Calculated properties

compound	symmetry	system	functional	remark	result	experiment
As2Te3	-	2D sheet, uniaxially strained by +1.5% along a shortest lattice vector, transverse dimensions unchanged	PET-MAD-S 1.6+D3(BJ) (machine-learned potential)	without LO-TO splitting	highest phonon wavenumber at q = 0 (without LO–TO splitting) 210 cm-1	-
Hf2MgO5	Cmcm	uniaxial strain ε = +2.25% along [001]	DFT-PBEsol	-	mean atomic volume 13.2 Å³ per atom	-
pyrophanite (MnTiO3)	R-3	-	DFT-PBEsol	-	highest spin magnetic moment among all atomic sites 4.325 Bohr magnetons	ordered moment 4.55 μB (I, for Mn, neutron diffraction)
rutile GeO2	P42/mnm	input structure in space group 58, Pnnm	DFT (LDA)	-	energy relative to the rutile phase 0.000 meV atom⁻¹	-
Mn3MgLi2O8	R-3m	uniaxial strain ε = +2.4% along [0001]	DFT (r2SCAN)	-	highest spin magnetic moment among all atomic sites 2.867 Bohr magnetons	unstrained Mn3MgLi2O8 (cation-ordered cubic spinel, P4332): ordered moment 3 μB (powder, for Mn, 1.8 K, SQUID magnetisation isotherm up to 7 T)
V3HfSi8	Amm2	-	rSCAN	-	N(E) within ~0.4 eV of E_F 0.472 states/eV per atom	-
ordered Ga0.5Al0.5P0.5Sb0.5	Pmm2	sheared by +4.5% between the [010] and [001] axes	PBE0@PBE	doubtful: the step to a band edge, which was taken from another method's bands, may not hold here	calculated E_gap 1.49 eV	-
Sn2CdMgPbS5	Fmm2	ordered I4mm structure with 40% unlike-atom pairs	DFT-PBE	-	N(E) within ~0.4 eV of E_F 0.058 states/eV per atom	-
NiSi2	Fm-3m	+3% uniaxial strain along [001], other dimensions held	DFT (r2SCAN)	-	nearest-neighbor distance averaged over all atoms 2.354 Å; minimum first-shell distance around Si 2.354 Å; maximum distance from Si to its first-shell neighbors 2.354 Å	-
rutile (TiO2)	-	+2% [100] uniaxial strain, lateral dimensions fixed	GW (G0W0@PBEsol)	-	calculated direct gap E_g,dir 3.354 eV	unstrained TiO2 (rutile, P42/mnm): smallest direct gap 3.2 eV
Ta2O5	Cmmm	+1.5% uniaxial strain along [010], other dimensions held	DFT-PBEsol	-	calculated direct gap E_g,dir 2.767 eV	unstrained Ta2O5 (Amm2): band gap 4.0 eV (powder, diffuse reflectance)
LaKO2	P63/mmc	at 1 GPa	SevenNet-0 (machine-learned potential)	-	mean atomic volume 22.0 Å³ per atom	LaKO2 (R-3m) at ambient pressure: volume 18.49 Å³/atom (diffraction)
ordered In0.75Al0.25N	Pm	uniaxial strain ε = -1% along [100]	DFT (LDA)	-	hole effective mass (harmonic mean over directions) 0.197 mₑ	-
CdTe	P63/mmc	-	MACE-MPA-0 (machine-learned potential)	-	K_0 50 GPa	CdTe (F-43m): bulk modulus 42.9 GPa
AlInMgO4	R3m	-	DFT (r2SCAN)	-	hole effective mass (harmonic mean over directions) 2.549 mₑ; G_VRH 73.60 GPa; Young's modulus (Voigt–Reuss–Hill average) 193.7 GPa; elastic stiffness constant C11 270.6 GPa; elastic stiffness constant C12 137.1 GPa	-
Ga5InN6	Cm	(001) biaxial strain, ε_∥ = -1.5%, ε_⊥ = 0	DFT-PBEsol	-	calculated E_gap 1.38 eV	-
TaHfSi2	P4/mmm	-	DFT (LDA)	-	formation energy from the elements -0.33 eV atom⁻¹	-
NbPb2LaO6	Pmm2	-	DFT-PBE	-	calculated E_gap 2.00 eV	-
YSc2InAs4	I4/mmm	-	DFT-PBE	-	N(E) within ~0.2 eV of E_F 0.174 states/eV per atom	-
ordered Hf0.25Zr0.25Ti0.5Si0.5Ge0.5	Pm	(100) biaxial strain, ε_∥ = -3%, ε_⊥ = 0	DFT-PBEsol	-	N(E) within ~0.4 eV of E_F 0.354 states/eV per atom	-
GaRePt2	Fm-3m	-	DFT-PBEsol	without LO-TO splitting	highest phonon wavenumber at q = 0 (without LO–TO splitting) 151 cm-1	-
Ga2InBiO6	R3	-	PBE+D3	-	calculated E_gap 1.90 eV	-
FeCl2	R-3m	+0.75% biaxial strain in the (0001) plane	vdW-DF2	-	net spin moment 1.33 μB per atom	unstrained FeCl2 (R-3m): saturation moment per atom 1.467 μB (single crystal, in a saturating field, 4.2 K, saturation magnetisation above the metamagnetic transition)
Sc2BiAlO6	R3	on the lattice of Sc2BiFeO6	DFT-PBEsol	-	calculated direct gap E_g,dir 3.067 eV	-